DFT results

| Formula | Space group | Theory | Calculated E_gap [eV] | lab value |
|---|---|---|---|---|
| CuMg2O3 | C2/m | HSE | 3.45 | - |
| CsSb₂S₄ | #2 | HSE | 1.92 | optical gap 2.05 eV (at an unstated temperature) |
| C₁₁H₂₀AuClN₄O | #2 | HSE | 3.95 | - |
| Cs3Ru2Cl9 | P63/mmc | HSE | 1.82 | - |
| CuCa₂Sb₂ | #36 | HSE | 0.00 | - |
| ScTaFe4 | F-43m | HSE | 0.00 | - |
| Ta₄Ca₃O₁₂F₂ | #166 | r²SCAN | 4.01 | - |
| VMg₂BiO₆ | #63 | HSE | 4.69 | - |
| RuAmBa₂O₆ | #225 | HSE | 0.13 | - |
| Au₂SrF₈ | #82 | r²SCAN | 3.04 | - |
| Na2Sc2RuO6 | C2/m | HSE | 2.29 | - |
| CoRbCs₂F₆ | #71 | HSE | 4.17 | - |